Crystal  Space group  Case  Method  Result  lab value
L12 FePd₃  -  -  r²SCAN, harmonic  lowest optical phonon at Γ (negative if imaginary) by r2SCAN 131 cm⁻¹; highest phonon at Γ without the LO shift by r2SCAN 218 cm⁻¹; lowest phonon among the waves that double the cell (negative if imaginary) by r2SCAN 35 cm⁻¹; most imaginary phonon (negative, or 0 if there is none) by r2SCAN 0 cm⁻¹; top of the phonon spectrum by r2SCAN 256 cm⁻¹; mean phonon frequency by r2SCAN 148 cm⁻¹  -
TlPb₁₅Te₁₆  Im-3m  -  DFT-r2SCAN  density 7.98 g/cm³; energy above competing phases 9 meV/atom; cohesive energy 3.00 eV/atom; states at Fermi level 0.22 per eV per atom  -
Nb₃Au  P4/nmm  -  DFT-PBEsol  volume 17 Å³ per atom  Nb3Au (Pm-3n): volume 17.66 Å³/atom (diffraction)
CuInO₃  Cmcm  treated as non-magnetic  DFT-r2SCAN  density 6.61 g/cm³  -
AgNbMoS4  Cmcm  -  r²SCAN+rVV10  shear modulus 32 GPa; Young's modulus 85 GPa  -
Ca₇Mg₂N₆  C2/m  -  r²SCAN+U  formation energy -0.9 eV per atom  -
Hf₂TiO₆  P2₁/c  -  derived from HSE06, and from the study of self-trapping (r²SCAN, with the carrier's self-interaction removed), with any spin-orbit correction  calculated band gap, with any spin-orbit shift, less the depth of the self-trapped electron's level 3.15 eV  -
TaCu₃Po₃Se  Pma2  -  DFT-r2SCAN  density 8.35 g/cm³; energy above competing phases 16 meV/atom; cohesive energy 3.78 eV/atom  -
Sr₂SnGe₃(PO₄)₆  Cm  -  DFT-PBEsol  formation energy -2.3 eV per atom  -
Ba₄Mn₃Ti(P₂O₇)₄  P1  -  r²SCAN+U  shear modulus 27 GPa; Young's modulus 71 GPa  -
Zr6Au3C4  R-3m  -  DFT-PBEsol  shear modulus 95 GPa; Young's modulus 241 GPa  -
Zn₃AsTe₂  Cmc2₁  -  r²SCAN+rVV10  mean surface energy of the equilibrium shape 0.47 J/m²; share of the equilibrium shape on its main form of face 30 %; flatness of the equilibrium shape 1.01; elongation of the equilibrium shape 1.09; sphericity of the equilibrium shape 0.93; formation energy of a 5 nm particle -0.221 eV per atom  -
Ba4As2Te  Cc  (20-3) surface  r²SCAN+rVV10  surface energy 0.7 J/m²  -
LaCoGe₂  Cmcm  (001) face  DFT-r2SCAN  work function 3.8 eV  -
CsMgSiTe₃  P-31m  -  r²SCAN with spin-orbit coupling  band gap with spin-orbit coupling in r2SCAN 2.09 eV  -
Ga(OH)₂F  P-1  -  DFT-HSE06  calculated band gap 5.9 eV  -